Calculated properties

In the lab, Sr2YTaO6 (P21/c) shows a band gap of 4.7 eV (powder, diffuse reflectance). According to HSE06, double perovskite strontium yttrium tantalate has a calculated minimum vertical gap between the valence and conduction bands of 5.53 eV.
At the r2SCAN level, ZrGa(131) surface (Cmcm, orthorhombic) shows an E_surf of 1.96 J m-2.